* TiCoBi (F-43m), (110) surface, 6.3 Å film: r2SCAN calculated energy band gap 0.15 eV
* open-framework Si (Si24) (Cmcm, #63), (001) face, d_slab = 6.4 Å, hydrogen termination: AM05 calculated energy band gap 0.69 eV; vs measured: bulk Si (Cmcm): band gap 1.29 eV (powder, optical absorption edge)
* Al2SeS (P-3m1), sheet, 2 layers: r2SCAN calculated energy band gap 1.97 eV
* CrZrN2 (chromium zirconium nitride) (P4/mmm, #123): PW91 calculated energy band gap 0.00 eV
* PbSbO2Br (I4mm), (100) surface, 5.9 Å film: RPBE calculated energy band gap 1.10 eV; vs measured: bulk PbSbO2Br (alloy, I4/mmm): band gap 2.67 eV (UV/Vis diffuse reflectance)
* (110) In2TeS surface (Pmn2_1, #31), 7.8 Å thick film: TPSS calculated energy band gap 0.87 eV
* MgCdZn3S5 (magnesium cadmium zinc sulfide) (R3m, #160): PBE+D3(BJ) calculated energy band gap 1.71 eV
* Lu2O3 (P-3m1): HSE06@PBE calculated energy band gap 6.09 eV; vs measured: Lu2O3 (cubic, Ia-3): band gap 5.8 eV
* MoSSe (P3m1, #156), sheet, 1-layer: rev-vdW-DF2 calculated energy band gap 1.68 eV; vs measured: MoSSe (P3m1): band gap 1.96 eV (film, 1 layer, 13 K, scanning tunnelling spectroscopy)
* (100) ZrTiGe2Si2 surface (C2, #5), 8.7 Å thick film: LDA calculated energy band gap 0.00 eV
* intermetallic Ta2WCo9 (R-3m, #166): PBEsol calculated energy band gap 0.00 eV
* BaWO4 (barium tungsten oxide) (I4_1/amd, #141), (110) face, 8.5 Å thick film: PBEsol calculated energy band gap 4.28 eV
* (110) intermetallic Ni2CuAl surface (Pmm2, #25), 8.3 Å thick film: PBE calculated energy band gap 0.00 eV
* BaSrF2Cl2 (Imma), (110) surface, 8.6 Å film: PBE+D4 calculated energy band gap 5.15 eV
* TiSi, (010) film, about 8 Å thick: PW91 calculated energy band gap 0.00 eV
* Ta3Nb3As2P4 (Cm, #8): LDA calculated energy band gap 0.00 eV
* NaAlO2 (sodium aluminum oxide) (P4_12_12, #92): HSE06@PBE calculated energy band gap 5.37 eV
* Si4Ge2CSn (P3m1, #156): PBEsol calculated energy band gap 0.00 eV
* MgSc3In3HfO12 (C2, #5): HSE06 calculated energy band gap 4.02 eV
* intermetallic HgIn, (11-20) film, approx. thickness 7 Å, Pb instead of the outermost Hg: PBEsol calculated energy band gap 0.00 eV
* (11-20) SiC surface (R3m, #160), 4.6 Å thick film: LDA calculated energy band gap 0.00 eV; vs measured: bulk SiC (2H): band gap 3.33 eV (low temperature)
* (11-20) InGa2SbAs2 surface (P3m1, #156), 6.4 Å thick film: HSE06 calculated energy band gap 0.87 eV
* WMo, (010) film, about 9 Å thick ({110} on the underlying cubic axes), with Nb for the outermost Mo: LDA calculated energy band gap 0.00 eV
* (111) AuCu3-type ScIn3 surface, 7.7 Å thick film: WC calculated energy band gap 0.00 eV
* (11-20) Bh CoPt surface, 8.0 Å thick film: LDA calculated energy band gap 0.00 eV; vs measured: bulk CoPt (phase not stated): band gap 0 eV (metallic, no gap)
* Ba3B6SnGeO16 (P1, #1): HSE06 calculated energy band gap 5.26 eV
* (110) intermetallic Ti2TaAl3 surface (Pmmm, #47), 9.2 Å thick film: PBEsol calculated energy band gap 0.00 eV
* Au2InSb (P21/m): PBE calculated energy band gap 0.00 eV
* MgO (magnesium oxide), (110) face, 4.5 Å thick film: rev-vdW-DF2 calculated energy band gap 1.06 eV; vs measured: bulk MgO (Fm-3m): band gap 7.8 eV (direct)
* rock-salt MgS (Fm-3m), (001) surface, 12.9 Å film: HSE06@PBE calculated energy band gap 3.83 eV
* CdHg4Se4Te (Imm2), (010) surface, 6.7 Å film: PBE+D3(BJ) calculated energy band gap 0.64 eV
* Cr2SbTe (P-6m2): PBEsol calculated energy band gap 0.00 eV